Computed values

HSE06@PBE gives Cs₂Ge₂Cl₃Br₃ in Cm, No. 8 (at 2 GPa) a calculated band gap of 0.62 eV. In the lab, unstrained GeBi4Te7 (P-3m1) shows a band gap of 0.21 eV (powder, temperature dependence of resistivity in the intrinsic region). HSE06@PBE predicts that GeBi₄Te₇ in P3̄m1, No. 164 (-1% biaxial strain in the (0001) plane) has a calculated band gap of 0.72 eV. DFT (r2SCAN) gives VMo₃N₄ in P2/m, No. 10 (on the lattice of NbMo3N4) a calculated band gap of 0.00 eV. DFT-PBEsol gives perovskite KCoF3 in Pm-3m (on the lattice of KCrF3) a calculated band gap of 0.00 eV. PBE+D3(BJ) predicts that AuBSe2 in P3m1 (-1.5% biaxial strain in the (0001) plane) has a calculated band gap of 0.00 eV. DFT-PBE gives Mn₃Co₃Al₂N₂ in Pmmm, No. 47 (on the lattice of Mn3Co3Ga2N2) a calculated band gap of 0.00 eV. DFT-PBEsol predicts that RuCoIrPtSi₈ in Pmm2, No. 25 (+2.4% biaxial strain in the (001) plane) has a calculated band gap of 0.00 eV. DFT (LDA) gives Au₂O₃I in R3̄m, No. 166 a calculated band gap of 0.00 eV. DFT-PBEsol gives a sheet of As3In2GaSe6Te3 a calculated band gap of 0.50 eV. As measured, Mg2Sn (antifluorite, Fm-3m) at ambient pressure has a band gap of 0.21 eV (298 K). revTPSS gives antifluorite dimagnesium stannide (at 4 GPa) a calculated band gap of 0.00 eV. DFT (r2SCAN) gives NiAl₅ in C2/m, No. 12 (-4.5% uniaxial strain along [100]) a calculated band gap of 0.00 eV. GW (G0W0 from PBEsol) predicts that MgAl₂SiO₆ in P3̄m1, No. 164 has a calculated band gap of 4.05 eV. As measured, Tl4PbTe3 (I4/mcm) has a band gap of 0.19 eV (tetragonal, single crystal, ellipsometry / UV-vis diffuse reflectance). PBE0 gives Tl₄PbTe₃ in I4/mcm, No. 140 a calculated band gap of 1.07 eV. Experiment gives TiO2 (P42/mnm) a band gap of 3.0 eV (rutile, bulk). GW (G0W0 from PBE) predicts that rutile TiO2 in P42/mnm has a calculated band gap of 3.20 eV. When WMoC2 (hexagonal, P-6m2) is measured, the band gap is 0 eV (a metal, no gap). DFT-PBE predicts that WMoC2 in R-3m has a calculated band gap of 0.00 eV. In experiments on unstrained InGaS3 (P61), the band gap is 2.73 eV (imaging spectroscopic ellipsometry). r2SCAN+D3(BJ) predicts that InGaS₃ in R3̄, No. 148 (-0.75% uniaxial strain along [0001]) has a calculated band gap of 1.14 eV. HSEsol predicts that ScGaAlN₃ in P3m1, No. 156 has a calculated band gap of 2.51 eV. rVV10 gives Pt₂Si₃ in P6₃/mmc, No. 194 a calculated band gap of 0.00 eV. B3LYP gives Sn₃S₄Se₂ in P3̄m1, No. 164 (-1.5% biaxial strain in the (0001) plane) a calculated band gap of 1.77 eV. SCAN gives ordered Zr₀.₂₅Ti₀.₇₅Si₂ in Amm2, No. 38 a calculated band gap of 0.00 eV. AM05 gives YAlO3 in R32 a calculated band gap of 4.17 eV. HSE06@PBE gives InGa₂N₃ in P3m1, No. 156 a calculated band gap of 1.69 eV. rSCAN predicts that MgSnO₂ in P4mm, No. 99 (at 2 GPa) has a calculated band gap of 1.40 eV. HSE06@PBE predicts that Na₄Ag₄SeSTe₂ in I4mm, No. 107 (+3.6% biaxial strain in the (001) plane, other dimensions held) has a calculated band gap of 0.88 eV.